We ran SevenNet-0 (machine-learned potential) on Ni1 Ru2 Sc3 (No. 123) and found that its volume is 16.4 Å³/atom.

When a (100)-oriented Ag1 Cu2 Mg1 surface (No. 119) (9.6 Å slab) is calculated with GGA-PBEsol, the surface energy γ is 1.32 J/m².

When a (100)-oriented Al2 As1 B1 P2 surface (No. 119) (9.1 Å slab) is calculated with r²SCAN (remark: doubtful: the gap is so narrow that the bands may be crossed or inverted), the theoretical band gap E_g is 0.10 eV.

When Pb substituting for vanadium in Br6 Cs2 V1 (No. 225) (substitution level 1/4) is calculated with GGA-PBEsol, the net magnetic moment of the simulation cell (spin only) is 3 μ_B and the maximum spin magnetic moment on a single atom is 1.022 μ_B.

When Mn1 Mo2 Nb8 Re1 (No. 12) is calculated with r²SCAN, the formation energy from the elements is -0.12 eV atom⁻¹.

We ran WC on Ta2O5 (C2/m) (remark: doubtful: it includes the strain energy of another functional's geometry) and found that its formation energy from the elements is -2.73 eV atom⁻¹. Experiment gives Ta2O5 (phase not stated) a formation enthalpy of -489 kcal/mol, or -3.029 eV/atom (298 K).

When Si substituting for Al in Al1 Ga1 La1 (No. 194) (substitution level 1/8) is calculated with HSE, the substitutional energy is -0.45 eV.

We ran r²SCAN on a (100)-oriented Hg1 Na1 P1 S4 surface (No. 82) (9.5 Å slab) (remark: doubtful: the cells may differ in a second way, such as a distortion that only some of them made, so their differences needn't come from the stated change) and found that its surface energy γ is 0.13 J/m².

We ran r²SCAN on Pb substituting for Ga in SrIrGaO6 (P312) (1 in 6) and found that its lattice constant a is 5.202 Å, its cell parameter along the c axis is 5.327 Å, its mean distance between the dopant and its 6 nearest neighbours is 2.182 Å and its volumetric strain based on volume per atom is 1.672 %.

When a (11-20)-oriented Cr1 Cs1 Te2 surface (No. 166) (8.3 Å slab) is calculated with r²SCAN, the theoretical band gap E_g is 0.17 eV.

We ran HISS on a (110)-oriented CsCl-type LiTl surface (16.9 Å slab) (remark: doubtful: it includes the strain energy of another functional's geometry) and found that its surface energy γ is 0.57 J/m².

We ran HSE on a (110)-oriented K1 Na2 P1 surface (No. 225) (10.1 Å slab) and found that its electron affinity is 2.09 eV.

We ran PBEsol+DMFT on Cu substituting for Mn in MnCo2Al (Fm-3m) (1 in 8) and found that its largest paramagnetic-state d-shell local moment at long times is 3.236 μ_B and its largest instantaneous d-shell moment m_inst is 3.460 μ_B.

We ran WC on chalcopyrite AgInS2 (I-42d) and found that its volume is 24.2 Å³/atom. Experimentally, AgInS2 (I-42d) has a volume of 24.16 Å³/atom (diffraction).

We ran r²SCAN on Fe2 Ru1 Sc3 Si3 (No. 38) (remark: doubtful: it relaxed to a cell whose proportions differ from the given one's by over 8%) and found that its formation energy from the elements is -0.69 eV atom⁻¹.

We ran HSE on the (100) surface of MgLaY (I4mm) (7.5 Å film) (remark: doubtful: it includes the strain energy of another functional's geometry) and found that its surface energy γ is 0.85 J/m².